Calculated properties

Nd4Ni3MnO12 (space group P-1) by r2SCAN+DMFT at 600 K with no U on the anions → photon energy at which an insulator's absorption reaches 5 per μm by DMFT 1.0 eV, solar absorptance of a 200 nm film by DMFT 81.4 %, absorption coefficient at 633 nm by DMFT 9.9 per μm, reflectance at 633 nm by DMFT 18 %
Fe5O7 (space group Cm) by PBEsol+DMFT at 600 K with no U on the anions (remark: with a gap that is probably too wide) → photon energy at which an insulator's absorption reaches 5 per μm by DMFT 3.2 eV, absorption coefficient at 633 nm by DMFT 0.0 per μm, reflectance at 633 nm by DMFT 12 %, solar absorptance of an insulator's 200 nm film by DMFT 8 %
SrZnV(PO$_4$)$_2$ (space group #2) by r2SCAN+DMFT at 600 K with no U on the anions → photon energy at which an insulator's absorption reaches 5 per μm by DMFT 6.3 eV, solar absorptance of a 200 nm film by DMFT 0.3 %, absorption coefficient at 633 nm by DMFT 0.0 per μm, reflectance at 633 nm by DMFT 8 %, gap of the paramagnet in DMFT's optics 2.6 eV
MnSiO$_3$ (space group #15) by PBEsol+DMFT at 600 K with no U on the anions → photon energy at which an insulator's absorption reaches 5 per μm by DMFT 5.2 eV, absorption coefficient at 633 nm by DMFT 0.0 per μm, reflectance at 633 nm by DMFT 8 %, gap of the paramagnet in DMFT's optics 2.9 eV, solar absorptance of a 200 nm film by DMFT 0.3 %
kutnohorite CaMn(CO$_3$)$_2$ by PBEsol+DMFT at 600 K with no U on the anions → photon energy at which an insulator's absorption reaches 5 per μm by DMFT 4.4 eV, absorption coefficient at 633 nm by DMFT 0.0 per μm, reflectance at 633 nm by DMFT 8 %, gap of the paramagnet in DMFT's optics 4.2 eV, solar absorptance of a 200 nm film by DMFT 0.0 %
K$_2$V$_3$O$_8$ fresnoite by r2SCAN+DMFT at 600 K with no U on the anions → photon energy at which an insulator's absorption reaches 5 per μm by DMFT 1.5 eV, solar absorptance of a 200 nm film by DMFT 38.5 %, absorption coefficient at 633 nm by DMFT 5.6 per μm, reflectance at 633 nm by DMFT 12 %, gap of the paramagnet in DMFT's optics 1.2 eV; vs lab value: optical gap = 0.5 eV (in the basal plane, ab-plane reflectance with Kramers-Kronig analysis)
MnPtSO$_6$ (space group #163) by PBEsol+DMFT at 600 K with no U on the anions → photon energy at which an insulator's absorption reaches 5 per μm by DMFT 2.3 eV, absorption coefficient at 633 nm by DMFT 0.0 per μm, reflectance at 633 nm by DMFT 21 %, gap of the paramagnet in DMFT's optics 2.3 eV, solar absorptance of a 200 nm film by DMFT 22.5 %
GaVO3 (space group P63/mmc) by r2SCAN+DMFT at 600 K with no U on the anions → photon energy at which an insulator's absorption reaches 5 per μm by DMFT 3.7 eV, solar absorptance of a 200 nm film by DMFT 13.7 %, absorption coefficient at 633 nm by DMFT 0.8 per μm, reflectance at 633 nm by DMFT 14 %
murdochite-type Ni$_6$MnO$_8$ by r2SCAN+DMFT at 600 K with no U on the anions → photon energy at which an insulator's absorption reaches 5 per μm by DMFT 3.5 eV, solar absorptance of a 200 nm film by DMFT 9.4 %, absorption coefficient at 633 nm by DMFT 0.0 per μm, reflectance at 633 nm by DMFT 13 %, gap of the paramagnet in DMFT's optics 2.3 eV
β′-LiNiPO$_4$ by r2SCAN+DMFT at 600 K with no U on the anions → photon energy at which an insulator's absorption reaches 5 per μm by DMFT 6.3 eV, solar absorptance of a 200 nm film by DMFT 0.0 %, absorption coefficient at 633 nm by DMFT 0.0 per μm, reflectance at 633 nm by DMFT 7 %, gap of the paramagnet in DMFT's optics 5.1 eV; vs lab value: LiNiPO4 (Pnma): optical gap = 5.1 eV (powder, main absorption edge in diffuse reflectance)
SrLaMnSbO$_6$ (space group #7) by PBEsol+DMFT at 600 K with no U on the anions → photon energy at which an insulator's absorption reaches 5 per μm by DMFT 3.1 eV, absorption coefficient at 633 nm by DMFT 0.0 per μm, reflectance at 633 nm by DMFT 15 %, gap of the paramagnet in DMFT's optics 2.0 eV, solar absorptance of an insulator's 200 nm film by DMFT 9 %
Sr(VO)$_2$(PO$_4$)$_2$ (space group #43) by r2SCAN+DMFT at 600 K with no U on the anions → photon energy at which an insulator's absorption reaches 5 per μm by DMFT 3.7 eV, solar absorptance of a 200 nm film by DMFT 7.6 %, absorption coefficient at 633 nm by DMFT 0.5 per μm, reflectance at 633 nm by DMFT 11 %, gap of the paramagnet in DMFT's optics 1.2 eV
MgNi2O3 (space group Immm) by r2SCAN+DMFT at 600 K with no U on the anions → photon energy at which an insulator's absorption reaches 5 per μm by DMFT 4.5 eV, solar absorptance of an insulator's 200 nm film by DMFT 0.00 %, absorption coefficient at 5000 nm by DMFT 0.0 per μm, reflectance at 5000 nm by DMFT 9 %, paramagnet's gap in DMFT's optics 3.4 eV
FeV$_2$O$_6$ (space group #15) by PBEsol+DMFT at 600 K with no U on the anions → photon energy at which an insulator's absorption reaches 5 per μm by DMFT 2.1 eV, absorption coefficient at 633 nm by DMFT 3.6 per μm, reflectance at 633 nm by DMFT 20 %, gap of the paramagnet in DMFT's optics 1.0 eV, solar absorptance of an insulator's 200 nm film by DMFT 50 %
LaCrTeO$_6$ (space group #163) by r2SCAN+DMFT at 600 K with no U on the anions → photon energy at which an insulator's absorption reaches 5 per μm by DMFT 3.6 eV, solar absorptance of an insulator's 200 nm film by DMFT 11 %, absorption coefficient at 633 nm by DMFT 0.0 per μm, reflectance at 633 nm by DMFT 13 %, gap of the paramagnet in DMFT's optics 2.2 eV
Mg$_3$FeO$_4$ (space group #12) by PBEsol+DMFT at 600 K with no U on the anions → photon energy at which an insulator's absorption reaches 5 per μm by DMFT 4.6 eV, absorption coefficient at 633 nm by DMFT 0.0 per μm, reflectance at 633 nm by DMFT 10 %, gap of the paramagnet in DMFT's optics 1.9 eV, solar absorptance of an insulator's 200 nm film by DMFT 1 %